First-principles data

- Rh4Cu6NiRu (P-1): DFT-PBEsol average volume per atom 12.3 Å³ per atom
- Sr6Al2O (Fm-3m): WC average volume per atom 32.0 Å³ per atom
- Chevrel-phase Mo3S4: GAM average volume per atom 19.4 Å³ per atom; vs measured: volume = 18.99 Å³/atom (diffraction)
- ordered Cd0.2Zn0.8Se0.2Te0.8 (Cm), +2.4% shear strain between [0001] and [1-100]: DFT-PBEsol (remark: doubtful: it relaxed to a cell whose proportions differ from the given one's by over 8%) electron effective mass 0.08 m_e
- InGaS3 (Cmc21), +2.4% biaxial strain in the (010) plane, other dimensions held: r²SCAN+D3(BJ) reciprocal of the direction-averaged inverse hole effective mass 0.872 m_e, ΔE vs. the undeformed cell 11.34 meV/atom, average in-plane stress (tensile positive) 3.358 GPa
- ordered Cs2.5K0.5P (P-6m2): DFT-PBEsol ΔHf -0.19 eV/atom
- WCo3Si5 (I-4m2), +1.6% biaxial strain in the (001) plane: DFT-HSE06 computed bandgap 0.00 eV
- V5W3Pd4 (I4mm), I4mm order with 67% unlike pairs: DFT-r2SCAN volumetric mass density 11.77 g cm⁻³, average nearest-neighbor distance 2.607 Å, lattice parameter a 4.300 Å, unit-cell edge length c 18.80 Å
- FeCo4Ga3 (R-3m), -3% biaxial strain in the (0001) plane: PBEsol+DMFT computed bandgap 0.00 eV
- CoCuAs (P4/nmm): DFT (LDA) net spin moment 0.00 μ_B/atom
- LuCrRh6 (P4/mmm): DFT-r2SCAN average volume per atom 14.4 Å³ per atom
- ScBiO4 (Cmmm): DFT-r2SCAN ΔHf -2.17 eV/atom
- AgInGa5 (P4/mmm): HSEsol+SOC electronic density of states near the Fermi level (within about 0.2 eV) 0.252 states/eV per atom
- ordered SbGaS1.5Te1.5 (R3m): r²SCAN+rVV10 electronic density of states near the Fermi level (within about 0.2 eV) 0.063 states/eV per atom
- Co5Ga6 (Immm), +2% uniaxial strain along [100]: DFT-PBEsol electronic density of states near the Fermi level (within about 0.4 eV) 0.545 states/eV per atom, ΔE vs. the undeformed cell 3.539 meV/atom, uniaxial stress σ (positive in tension) 4.704 GPa
- Hg3SnSe3Te (Amm2): MACE-MPA-0 (machine-learned potential) (remark: without LO-TO splitting) top zone-centre optical mode 123 cm⁻¹
- Ni2MnFe (P4/mmm): MACE-MPA-0 (machine-learned potential) average volume per atom 11.6 Å³ per atom
- ordered Mg0.25Zn0.75Se (Cm): PET-OMat-S (machine-learned potential) (remark: without LO-TO splitting) top zone-centre optical mode 298 cm⁻¹
- Nb6PdGa (P3): MACE-MPA-0 (machine-learned potential) average volume per atom 17.5 Å³ per atom
- Rb2LiCdF6 (Fm-3m): DFT-r2SCAN average volume per atom 14.8 Å³ per atom
- Ti2VSe6 (C2/m), on the lattice of Mo2VSe6: TASK (remark: doubtful: a missing or small moment may come from starting with too little spin, or none) electronic density of states near the Fermi level (within about 0.2 eV) 0.542 states/eV per atom
- C5H4N2O2 (P21/m), at 1 GPa: r²SCAN+D3(BJ) lowest optical-branch frequency at the BZ center (negative for an imaginary mode) 52.41 cm⁻¹
- LiHfRhSn (F-43m): DFT-PBEsol ΔHf -0.76 eV/atom
- Ca2ScO3F (P4/nmm), on the lattice of Sr2ScO3F: DFT-r2SCAN computed bandgap 3.60 eV
- NbSn2S2Se4 (P3m1), +2.4% biaxial strain in the (0001) plane: SCAN+rVV10 average volume per atom 23.8 Å³ per atom
- ordered GaAs0.5Sb0.5 (Amm2): DFT-HSE06 computed bandgap 0.39 eV; vs measured: GaAs0.5Sb0.5 (alloy, F-43m): band gap = 0.81 eV
- Ru9Pt (P-6m2): N12 electronic density of states near the Fermi level (within about 0.2 eV) 0.897 states/eV per atom
- ZnSc2GeN4 (I-42m): MACE-MPA-0+D3(BJ) (machine-learned potential) shear modulus (VRH average) 40.01 GPa, Young's modulus E in the Hill approximation 108.0 GPa, elastic modulus C11 208.8 GPa, elastic modulus C12 140.1 GPa, elastic modulus C13 109.8 GPa, elastic modulus C33 102.2 GPa
- Mg6MnAs2 (P-62m): PBEsol+DMFT largest lasting magnetic moment of any d shell in the paramagnetic regime 3.121 Bohr magnetons, largest instantaneous d-shell moment m_inst 3.247 Bohr magnetons
- ZrCo5NiGe6 (Cmm2): MACE-MPA-0 (machine-learned potential) ΔHf -0.34 eV/atom
- orthorhombic CsPbBr3 (Pnma), -1% biaxial strain in the (010) plane: r²SCAN+rVV10 reciprocal of the direction-averaged inverse hole effective mass 1.488 m_e; vs measured: unstrained CsPbBr3 (Pnma): hole mass = 0.26 m_e (angle-resolved photoelectron spectroscopy)
- LaPdZn2Si (Imm2): PET-OMAD-S (machine-learned potential) (remark: doubtful: it relaxed to a cell whose proportions differ from the given one's by over 8%) average volume per atom 18.2 Å³ per atom